Computed values

crystal & symmetry & system & theory & remark & V/N [Å³ per atom] & lab value \\
\hline
yttrium oxybromide & R-3m & - & DFT-LDA & - & 19.7 & - \\
C4H7BrINTe2 & Cc & +2% uniaxial strain along [001] & HSE & - & 18.8 & - \\
Re$_5$Ag$_3$ & Cmm2 & - & PET-MAD-S 1.6 (machine-learned potential) & - & 15.7 & - \\
TaNb$_2$Si$_2$ & P4/mbm & +1.6% biaxial strain in the (110) plane & r²SCAN & - & 16.1 & - \\
Hf8SiC3 & R-3m & - & r²SCAN & - & 17.8 & - \\
AgNCO & Cm & - & r²SCAN+D3(BJ) & - & 13.8 & - \\
HfZrRuCo & F-43m & - & GGA-PBEsol & - & 16.1 & - \\
Co$_4$Au$_5$ & I4/mmm & - & EAM (force field) & doubtful: it relaxed to a cell whose proportions differ from the given one's by over 8% & 14.4 & - \\
neodymium cuprate & I4/mmm & - & SevenNet-l3i5 (machine-learned potential) & - & 13.9 & volume = 13.57 Å³/atom (293 K, diffraction) \\
MnGeSe4 & P2/m & no spin & rev-vdW-DF2 & - & 20.7 & - \\
CoIn & Pm-3m & - & vdW-DF-cx & - & 14.6 & - \\
PbCd$_3$SeTe$_3$ & Pmm2 & - & GGA-PBEsol & - & 35.4 & - \\
hafnium silicate & Cmmm & - & HSE & - & 10.0 & HfSiO4 (I41/amd): volume = 10.73 Å³/atom (diffraction) \\
BCl3 & P63/m & at 8 GPa & rev-vdW-DF2 & - & 17.9 & - \\
InGa$_2$S$_3$ & C2/m & - & optPBE-vdW & - & 24.6 & - \\
strontium cobalt tungstate & Fm-3m & +0.8% biaxial strain in the (001) plane & PET-OMat-S (machine-learned potential) & - & 13.1 & unstrained Sr2CoWO6 (P21/c): volume = 12.39 Å³/atom (diffraction) \\
HfPd$_6$Al & Amm2 & - & HSE & - & 15.2 & - \\
LaInAl$_2$O$_6$ & R32 & - & SevenNet-l3i5 (machine-learned potential) & - & 10.8 & - \\
W$_6$Cu$_7$ & R-3m & - & EAM (force field) & - & 13.8 & - \\
La$_2$AsBi & P4/mmm & - & PET-OMAD-S (machine-learned potential) & - & 32.4 & - \\
La5Sn2O12 & C2/m & - & GGA-PBEsol & - & 15.6 & - \\
Ti$_2$SnSSe$_5$ & Cm & - & rev-vdW-DF2 & - & 22.9 & - \\
Zr$_2$CoPdSi$_2$ & C2/m & - & GGA-PBEsol & - & 15.3 & - \\
In$_2$Ga$_2$AlSb$_5$ & C222$_1$ & - & r²SCAN & - & 31.4 & - \\